formula  space group  case  functional  remark  result  experimental value
BeAs2  C2/c  +0.8% biaxial strain in the (001) plane  HSE06  -  calculated Eg (direct) 1.050 eV; direction-averaged hole mass mh (harmonic mean) 0.216 m₀; E_strained − E_unstrained 1.094 meV atom⁻¹; ⟨σ∥⟩ (tension positive) 1.194 GPa  -
Ta2W3Mo2  R-3m  +2% equibiaxial strain in (0001)  HSE12s  -  volume per atom 16.4 Å^3/atom  -
C28H14Cl2N4  P-1  -  HSE06+D3(BJ)  -  calculated electronic band gap 0.32 eV  -
RbMg4Sb3  P4/mmm  -  PBEsol  doubtful  static dielectric constant ε0 16.0  -
orthorhombic cesium lead tribromide  -  -0.8% uniaxial strain parallel to [010]  r2SCAN  -  cell parameter a 9.893 Å; lattice parameter b 4.573 Å; lattice parameter c 16.97 Å; ρ 5.017 g/cm³; average nearest-neighbor distance 3.114 Å; shortest Br–X distance (X in the first shell) 2.868 Å  CsPbBr3 (perovskite, Pnma): a = 5.874 Å (on the paper's own axes); unstrained CsPbBr3 (orthorhombic, Pnma): density 4.86 g/cm³
LaNi4Sb2  R-3m  -  MACE-MPA-0 (machine-learned potential)  -  minimum optical phonon frequency ω_min at the Γ point (imaginary modes negative) 55.91 cm-1  -
BiSeI  P21/m  -  HSE06+D3  -  ρ 6.256 g/cm³; average nearest-neighbor distance 2.930 Å; cell parameter a 6.923 Å; lattice parameter b 4.229 Å; lattice parameter c 7.530 Å; conventional unit cell angle β 92.73 degrees  BiSeI (Pnma): density 7.16 g/cm³ (298 K, X-ray)
Au3Mg4  I4/mmm  -  LDA  -  DOS within ~0.2 eV of EF 0.308 states/eV per atom  -
LiAlSiGeO6  P2  +1% biaxial strain in the (010) plane  rigid-ion Morse (force field)  -  volume per atom 14.0 Å^3/atom  -
Sc3As2Se  P63/mmc  -  mBEEF  -  DOS within ~0.4 eV of EF 0.317 states/eV per atom  -
C3H6N8  P-1  under 2 GPa  r2SCAN+D3(BJ)  -  volume per atom 7.7 Å^3/atom  C3H6N8 (P-1) at ambient pressure: volume 8.57 Å³/atom (150 K, diffraction)
SrNiO2  P4/mmm  -  HSE06  doubtful: it includes the strain energy of another functional's geometry  formation enthalpy -2.01 eV atom⁻¹  -